Compound  Symmetry  Case  Method  Incompressibility [GPa]  measured
OSc<sub>4</sub>Y  Cmcm  -  r2SCAN  67  -
Ca2GdO3  P-3m1  -  r2SCAN+rVV10  133  -
CuGeY<sub>2</sub>  Amm2  -  r2SCAN  78  -
C<sub>4</sub>HfTi<sub>3</sub>  Cmmm  -  r2SCAN  255  -
As  R-3m  -  r2SCAN  20  -
B<sub>2</sub>Li<sub>2</sub>S<sub>5</sub>  Cmcm  -  r2SCAN+rVV10  23  -
Au<sub>3</sub>LaSi<sub>2</sub>  C2/m  -  r2SCAN  97  -
MoN<sub>4</sub>Ti<sub>4</sub>  I4/m  -  r2SCAN  274  -
InNa<sub>4</sub>O<sub>24</sub>Sc<sub>3</sub>Si<sub>8</sub>  P2  -  r2SCAN  111  -
HgLu<sub>2</sub>O<sub>4</sub>  C2/m  -  r2SCAN  132  -
chalcopyrite-type Sb<sub>2</sub>SnZn  -  -  r2SCAN+rVV10  50  bulk modulus = 52.6 GPa (polycrystal, from pulse-echo speeds of sound extrapolated to zero porosity)
Sn3Se4  R-3m  -  r2SCAN+rVV10  39  -
Cd<sub>3</sub>Pd<sub>5</sub>  I4/mmm  -  r2SCAN+rVV10  149  -
ZnTiNb2O8  C2/c  -  r2SCAN  180  -
B<sub>6</sub>Cr<sub>2</sub>Mg  Immm  -  r2SCAN  173  -
CaNbO<sub>3</sub>  Pnma  -  PBEsol  176  -
O<sub>6</sub>Pt<sub>3</sub>Sr  Cmmm  -  r2SCAN+rVV10  208  -
O3-NiO<sub>2</sub>  -  -  r2SCAN+U  65  -
B19 CdMg  -  -  r2SCAN+rVV10  53  -
Ho<sub>2</sub>O<sub>6</sub>S  C2/c  -  r2SCAN+rVV10  146  -
Cs<sub>2</sub>PtS<sub>2</sub>  Immm  -  r2SCAN+rVV10  40  -
AsPd<sub>2</sub>Se  P2<sub>1</sub>/c  -  r2SCAN  101  -
K<sub>2</sub>NaO<sub>3</sub>Tl  P2<sub>1</sub>/c  -  r2SCAN  39  -
IrLuMg<sub>2</sub>  Cmcm  -  r2SCAN  81  -
Ge<sub>4</sub>Mg<sub>4</sub>Sm<sub>3</sub>  Immm  spin polarisation off  r2SCAN  65  -
SrTe2  I4/mcm  -  r2SCAN  35  -
defect chalcopyrite Al<sub>2</sub>HgS<sub>4</sub>  -  -  r2SCAN+rVV10  46  -
B<sub>2</sub>Mo<sub>5</sub>Si T2 phase  -  -  r2SCAN  285  bulk modulus = 277 GPa (single crystal, isotropic average of single-crystal elastic constants)
Cd<sub>2</sub>CuGaS<sub>2</sub>Se<sub>2</sub>  Cm  -  r2SCAN+rVV10  59  -
PRhSc  Pnma  -  r2SCAN+rVV10  180  -
CuPt<sub>7</sub>  Fm-3m  -  r2SCAN  261  -
CdMgTe<sub>4</sub>Zn<sub>2</sub>  I-42m  -  r2SCAN  44  -